DFT results

compound	symmetry	case	theory	remark	result	experimental value
cubic Ta2WTi	No. 225	lattice parameters set to Ta2WCu values	vdW-DF-cx	-	near-Fermi-level density of states (DOS, window half-width ≈ 0.2 eV) 1.341 states/eV per atom; average vF 5.006 10⁵ m/s	-
orthorhombic ordered Ba0.5Sr0.5Ni2	No. 71	-	DFT-LDA	doubtful: the average over energy may be far from the value at the Fermi level itself, and can even change the other way	near-Fermi-level density of states (DOS, window half-width ≈ 0.2 eV) 1.389 states/eV per atom	-
tetragonal Ta3Nb4	No. 139	(001) in-plane biaxial strain of -1.6%	WC	-	near-Fermi-level density of states (DOS, window half-width ≈ 0.2 eV) 1.481 states/eV per atom	-
Mo	-	(111) in-plane biaxial strain of +1.6%	DFT-LDA	-	near-Fermi-level density of states (DOS, window half-width ≈ 0.2 eV) 0.630 states/eV per atom; average vF 7.999 10⁵ m/s; unscreened plasma energy averaged over polarisation directions 8.886 eV; in-plane Drude plasma frequency 8.889 eV; Drude plasma energy ħω_p along the c axis 8.879 eV; ρ × λ (directional average) 5.782 10⁻¹⁶ Ω m²	Mo (Im-3m): product of resistivity and mean free path 7.7 10⁻¹⁶ Ω m² (film, 295 K, by Fuchs' model, Fuchs-Sondheimer fit of resistivity against thickness); unstrained Mo (Im-3m): plasma energy 7.2 eV (295 K, Drude fit), plasma energy 7.46 eV (by Drude fit to optical constants), plasma energy 5.78 eV (from infrared Drude fit, optical)
tetragonal Fe2RuAl3	No. 123	-	WC	-	near-Fermi-level density of states (DOS, window half-width ≈ 0.2 eV) 0.934 states/eV per atom; electron spin polarization in an energy window around EF -50.15 %; highest spin moment of any atom 0.761 Bohr magnetons	-
B20 NiSi	No. 198	+2.4% [111] uniaxial strain, lateral dimensions fixed	HSEsol	-	near-Fermi-level density of states (DOS, window half-width ≈ 0.2 eV) 0.244 states/eV per atom; E_strain 6.270 meV per atom; uniaxial stress (tension positive) 7.134 GPa	-
orthorhombic Ti3WCN	No. 44	-	r2SCAN+SOC	-	near-Fermi-level density of states (DOS, window half-width ≈ 0.2 eV) 0.410 states/eV per atom	-
tetragonal AgAl7	No. 123	-	vdW-DF	doubtful	near-Fermi-level density of states (DOS, window half-width ≈ 0.2 eV) 0.397 states/eV per atom	-
L12 FePt3	-	under uniaxial strain of -1.5% in the [110] direction	r2SCAN+SOC	not the ground state	near-Fermi-level density of states (DOS, window half-width ≈ 0.2 eV) 0.753 states/eV per atom; highest spin moment of any atom 3.494 Bohr magnetons; maximum absolute m_orb over all atomic sites 0.074 Bohr magnetons	unstrained FePt3 (Pm-3m): ordered moment 3.3 μB (for Fe, neutron diffraction)
cubic Ni2AuSn	No. 225	-	LDA (VWN)	-	near-Fermi-level density of states (DOS, window half-width ≈ 0.2 eV) 0.535 states/eV per atom; average vF 6.635 10⁵ m/s	-
Hf3ZrB2S2	P3m1	-	GGA-PBEsol	-	near-Fermi-level density of states (DOS, window half-width ≈ 0.2 eV) 0.412 states/eV per atom; Hill-averaged shear modulus GH 114.7 GPa; Young's modulus E in the Hill approximation 277.4 GPa; elastic constant C11 288.4 GPa; elastic constant C12 86.47 GPa; elastic constant C13 92.63 GPa	-
orthorhombic TiTaPtAl3	No. 38	-	DFT-LDA	-	near-Fermi-level density of states (DOS, window half-width ≈ 0.2 eV) 0.464 states/eV per atom	-
orthorhombic ZrWO4	No. 65	-	WC	-	near-Fermi-level density of states (DOS, window half-width ≈ 0.2 eV) 0.766 states/eV per atom	-
orthorhombic CoBiSe	No. 31	lattice parameters set to CoBiTe values	DFT-LDA	-	near-Fermi-level density of states (DOS, window half-width ≈ 0.2 eV) 0.554 states/eV per atom	-
orthorhombic TaRh2	No. 65	+1.6% equibiaxial strain in (001), other strain components zero	HSE06 hybrid DFT	-	near-Fermi-level density of states (DOS, window half-width ≈ 0.2 eV) 0.316 states/eV per atom; E_strain 14.07 meV per atom; direction-averaged in-plane stress σip (positive for tension) 9.176 GPa	-
rhombohedral AgBiTe2	No. 166	-	DFT-LDA	-	near-Fermi-level density of states (DOS, window half-width ≈ 0.2 eV) 0.196 states/eV per atom; average vF 5.901 10⁵ m/s	-